B19 MoRh (-1.2% strain applied along the [100] axis) was studied in DFT (PBEsol), where its mean atomic volume equals 14.2 A^3/atom. AuCuFe₂O₄ (#187) was studied in LDA+U, where its magnetization M equals 1.25 μ_B/atom. Zr27O49 (P3m1) (+0.8% biaxial strain in the (11-20) plane) was studied in hybrid DFT (HSE06), where its calculated bandgap energy equals 0.39 eV. Within PBEsol+DMFT, Na₃CrO₈ (#121) is found to have a largest persistent d-electron local moment in the paramagnet of 1.112 Bohr magnetons and a maximum instantaneous local moment of a d shell of 1.834 Bohr magnetons. GeSe₂ (germanium diselenide) (#15) (constrained to the SiSe₂ lattice) was studied in hybrid DFT (HSE06), where its calculated minimum direct band gap equals 1.111 eV. In experiments on unstrained GeSe2 (P21/c), the band gap is 2.5 eV (crystalline). Y₂MnNi₄As₃ (#115) was studied in DFT (PBEsol), where its formation energy per atom equals -0.75 eV/atom. BaSb3 (P21/c) was studied in vdW-DF-C09 (remark: doubtful: the gap is so narrow that the bands may be inverted), where its harmonic average of the effective mass of holes over crystal directions equals 0.312 m0. Within rev-vdW-DF2, Sn₂TiSe₆ (#162) is found to have a formation energy per atom of -0.54 eV/atom. Within r²SCAN-L, ThSi2-type yttrium disilicide (#141) (ε_biax = +2.4% in the (001) plane) is found to have a mean atomic volume of 19.2 A^3/atom. When unstrained YSi2 (P6/mmm) is measured, the volume is 17.53 Å³/atom (diffraction). UPSe (#129) (+2.4% strain applied along the [001] axis) was studied in DFT (LDA), where its magnetization M equals 0.67 μ_B/atom. Measurements on unstrained UPSe (I4/mmm) find a saturation moment per atom of 0.3433 μB (5 K, spontaneous moment from easy-axis magnetisation). Within DFT (PBEsol), Ba3Sr3Ir3Al2Ga (Cm) (-0.8% uniaxial strain along [010]) is found to have a mean atomic volume of 33.5 A^3/atom. LaTaO₄ (lanthanum tantalate) (#61) (+2.4% biaxial strain parallel to (001), zero out-of-plane strain) was studied in rev-vdW-DF2, where its harmonic average of the effective mass of holes over crystal directions equals 2.220 m0.